Q: What does GGA-PBEsol give for dhcp palladium [P6_3/mmc, hexagonal] (initially P63/mmc)?
A: The volume is 14.6 Å³ per atom.
Experiment gives Pd (Fm-3m) a volume of 14.71 Å³/atom (diffraction).

Task: estimate the r²SCAN result for sodium peroxide [P4_2/mmc, tetragonal].
Answer: volume 16.0 Å³ per atom
Measurements on NaO (P-62m) find a volume of 12.40 Å³/atom (diffraction).

Q: What does rev-vdW-DF2 give for SnHgS2 (tin mercury sulfide) [P-6m2, hexagonal]?
A: The volume is 30.4 Å³ per atom.

Q: What does PET-OMAD-S (machine-learned potential) give for Sc5AlN6 (scandium aluminum nitride) [P31m, trigonal]?
A: The volume is 12.6 Å³ per atom.

Q: What does GGA-PBE give for TiMoN2 (titanium molybdenum nitride) [P-3m1, trigonal]?
A: The volume is 9.9 Å³ per atom.

Task: estimate the LDA result for WVS4 (tungsten vanadium sulfide) [P-6m2, hexagonal] (remark: doubtful).
Answer: volume 16.5 Å³ per atom

Task: estimate the SevenNet-0+D3(BJ) (machine-learned potential) result for WMoS4 [P-3m1].
Answer: volume 17.2 Å³ per atom

Q: What does CHGNet 0.3.0 (machine-learned potential) give for SrAl2ZrO6 (strontium aluminum zirconium oxide) [Imm2, orthorhombic] (external pressure of 6 GPa)?
A: The volume is 10.3 Å³ per atom.

Task: estimate the SevenNet-l3i5+D3(BJ) (machine-learned potential) result for HfTiSi2N4O2 [P1, triclinic].
Answer: volume 13.4 Å³ per atom

Q: What does GGA-PBEsol give for Mg2TlInI8 [Cmmm]?
A: The volume is 38.2 Å³ per atom.

Task: estimate the GGA-PBE result for SnPbSi (tin lead silicide) [P3m1, trigonal].
Answer: volume 32.6 Å³ per atom

Task: estimate the PET-OMat-S (machine-learned potential) result for hexagonal-diamond germanium [P6_3/mmc, hexagonal].
Answer: volume 24.0 Å³ per atom
When Ge (Fd-3m) is measured, the volume is 22.63 Å³/atom (298 K, diffraction).

Q: What does PBE+D3(BJ) give for Sb2Sr2CaCu2O8 [I4/mmm, tetragonal]?
A: The volume is 14.1 Å³ per atom.

Q: What does SCAN give for cesium tetrafluoroaluminate [I-4m2, tetragonal]?
A: The volume is 18.9 Å³ per atom.
As measured, CsAlF4 (P-62m) has a volume of 16.12 Å³/atom (diffraction).

Q: What does PET-OMAD-S (machine-learned potential) give for tantalum pentoxide [Cmmm, orthorhombic]?
A: The volume is 13.8 Å³ per atom.
Measurements on Ta2O5 (Pmmm) find a volume of 12.73 Å³/atom (diffraction).

Q: What does GGA-PBE give for LiPt [P-6m2]?
A: The volume is 13.9 Å³ per atom.
Experimentally, it has a volume of 13.62 Å³/atom (diffraction).

Task: estimate the PET-OMAD-S+D3(BJ) (machine-learned potential) result for ScCu2InO4 (scandium copper indium oxide) [P-3m1, trigonal].
Answer: volume 12.8 Å³ per atom

Q: What does PET-OMat-S (machine-learned potential) give for TaCuAl2 intermetallic [I4/mmm, tetragonal]?
A: The volume is 15.5 Å³ per atom.

Task: estimate the MACE-MPA-0 (machine-learned potential) result for MgZnW2O8 (magnesium zinc tungsten oxide) [P2, monoclinic] (external pressure of 8 GPa).
Answer: volume 11.0 Å³ per atom

Q: What does GGA-PBE give for Rb5NaSe3 (rubidium sodium selenide) [P-62m, hexagonal]?
A: The volume is 42.7 Å³ per atom.

Q: What does GGA-PBE give for KLaHf2S6 (potassium lanthanum hafnium sulfide) [P4/mmm, tetragonal]?
A: The volume is 24.5 Å³ per atom.

Task: estimate the Tersoff (force field) result for GeSi3 [R3m, rhombohedral] (+2% equibiaxial strain in (0001)).
Answer: volume 21.3 Å³ per atom

Q: What does SevenNet-0 (machine-learned potential) give for BaCoSnS4 [I-4]?
A: The volume is 26.1 Å³ per atom.

Q: What does PET-OMAD-S (machine-learned potential) give for Pt4GeSi [P-6m2, hexagonal] (external pressure of 6 GPa)?
A: The volume is 14.4 Å³ per atom.

Task: estimate the LDA result for Ti2Ni2GeSi3 [Pm, monoclinic] (+3% equibiaxial strain in (001)).
Answer: volume 13.7 Å³ per atom

Q: What does PBEsol+U give for carbon dioxide [P4_2/mnm, tetragonal] (external pressure of 4.5 GPa)?
A: The volume is 8.1 Å³ per atom.
Experimentally, CO2 (Pa-3) at ambient pressure has a volume of 14.82 Å³/atom (150 K, diffraction).

Q: What does GGA-PBE give for Co2Cu2InGa intermetallic [P-6m2, hexagonal]?
A: The volume is 13.6 Å³ per atom.

Task: estimate the GGA-PBEsol result for BaCuZrO4 [I4mm] (at 8 GPa).
Answer: volume 12.7 Å³ per atom

Q: What does GGA-PBE give for In3AlGa2N6 (indium aluminum gallium nitride) [P31m, trigonal]?
A: The volume is 13.7 Å³ per atom.

Q: What does rev-vdW-DF2 give for TeI [Aea2]?
A: The volume is 37.4 Å³ per atom.
Experimentally, TeI (P-1) has a volume of 38.41 Å³/atom (diffraction).

Task: estimate the GFN1-xTB (tight binding) result for In5Al2N7 [C2] (-1.6% biaxial strain in the (001) plane).
Answer: volume 15.5 Å³ per atom

Q: What does GGA-PBE give for GaAlNAs [P222_1, orthorhombic]?
A: The volume is 16.6 Å³ per atom.